Calculated properties

Measurements on YHO (fcc) find an optical gap of 3.6 eV (film, direct allowed transitions, approximate value). cubic YHO [F-43m] was studied in HSE06, where its calculated band gap equals 5.0 eV.
Within r2SCAN+rVV10, Si<sub>4</sub>B<sub>2</sub>O<sub>11</sub> [P-1] is found to have a calculated band gap of 5.8 eV.
Cu<sub>5</sub>As<sub>2</sub> [R-3m] was studied in r2SCAN, where its calculated band gap equals 0.0 eV.
Al<sub>2</sub>SbAs [Pmn2<sub>1</sub>] (start: r²SCAN) was studied in GW (G₀W₀@r2SCAN), where its calculated band gap equals 1.7 eV.
Within HSE06, Ga<sub>4</sub>As<sub>2</sub>O<sub>9</sub> [Pbam] is found to have a calculated band gap of 4.9 eV.
Within r2SCAN, RbGaF<sub>3</sub> [Fm-3m] is found to have a calculated band gap of 4.3 eV.
In experiments on DyVO4 (I41/amd), the band gap is 3.72 eV (powder, diffuse reflectance). Within HSE06, DyVO4 [I41/a] (remark: 4f levels left out) is found to have a calculated band gap of 4.4 eV.
Within r2SCAN, Lu<sub>2</sub>ScSi<sub>2</sub> [P4/mbm] is found to have a calculated band gap of 0.0 eV.
Within G0W0 with spin-orbit coupling, Sn2SiSe4 [P212121] is found to have a calculated band gap of 2.1 eV.
Within HSE06, Tl2Si2O7 [C2/m] is found to have a calculated band gap of 2.6 eV.
Within HSE06, Mg<sub>3</sub>SeS<sub>2</sub> [Cmcm] is found to have a calculated band gap of 4.1 eV.
Sr<sub>2</sub>Nd<sub>2</sub>O<sub>5</sub> [Cmcm] was studied in HSE06 (remark: 4f levels left out), where its calculated band gap equals 4.4 eV.
Measurements on MgF2 (P42/mnm) find a band gap of 12.4 eV (reflectance). Within r2SCAN+rVV10, MgF<sub>2</sub> [P2/m] is found to have a calculated band gap of 7.7 eV.
When KTa0.5Nb0.5O3 (alloy) is measured, the band gap is 3.6 eV. Within HSE06, K2TaNbO6 [Cm] is found to have a calculated band gap of 3.6 eV.
Within r2SCAN, Al<sub>2</sub>Te<sub>2</sub>O<sub>9</sub> [R-3c] is found to have a calculated band gap of 2.0 eV.
In experiments on ZnS2 (Pa-3), the band gap is 2.7 eV. Within HSE06, ZnS<sub>2</sub> [Pnnm] is found to have a calculated band gap of 2.1 eV.
Within r2SCAN+rVV10, ZnInSbTe [R3m] is found to have a calculated band gap of 0.7 eV.
Within GW (G₀W₀@r2SCAN), Zn<sub>2</sub>(AsO<sub>4</sub>)(OH) [P-1] is found to have a calculated band gap of 5.4 eV.
Within HSE06, V<sub>2</sub>O<sub>5</sub>·H<sub>2</sub>O [P1] is found to have a calculated band gap of 2.9 eV.
Within G0W0 with spin-orbit coupling, HgBe<sub>7</sub>Te<sub>8</sub> [C2] is found to have a calculated band gap of 2.7 eV.
Bi4RuNb11O36 [P-1] was studied in r2SCAN, where its calculated band gap equals 1.2 eV.
MgCd<sub>2</sub>ZnS<sub>4</sub> [I-42m] was studied in HSE06, where its calculated band gap equals 2.9 eV.
Be<sub>24</sub>C<sub>9</sub>N<sub>4</sub> [P-3m1] was studied in HSE06, where its calculated band gap equals 0.0 eV.
Measurements on BaSnO3 (cubic perovskite, Pm-3m) find a band gap of 3.17 eV (single crystal, 5 K, optical absorption). Within r2SCAN, BaSnO<sub>3</sub> [P6<sub>3</sub>/mmc] is found to have a calculated band gap of 2.7 eV.
Ba<sub>2</sub>ZrTiS<sub>6</sub> [Pc] was studied in an optimally tuned hybrid with spin-orbit coupling, where its calculated band gap equals 1.4 eV.
Within HSE06, Li<sub>2</sub>SiN<sub>2</sub> [I-42d] is found to have a calculated band gap of 5.8 eV.
Within HSE06, Cu2ZnSiO4 [I-42d] is found to have a calculated band gap of 2.7 eV.
Ba<sub>2</sub>MoO<sub>5</sub> [Pna2<sub>1</sub>] was studied in HSE06, where its calculated band gap equals 4.2 eV.
FeTa2O6 [P42/mnm] was studied in HSE06, where its calculated band gap equals 2.5 eV.
KSr<sub>2</sub>YTe<sub>4</sub> [Cmmm] was studied in r2SCAN+rVV10, where its calculated band gap equals 1.8 eV.
TlSbO<sub>2</sub> [C2/c] was studied in HSE06, where its calculated band gap equals 2.1 eV.
Within r2SCAN+U, K<sub>2</sub>V(PO<sub>4</sub>)<sub>2</sub> [C2/m] is found to have a calculated band gap of 1.2 eV.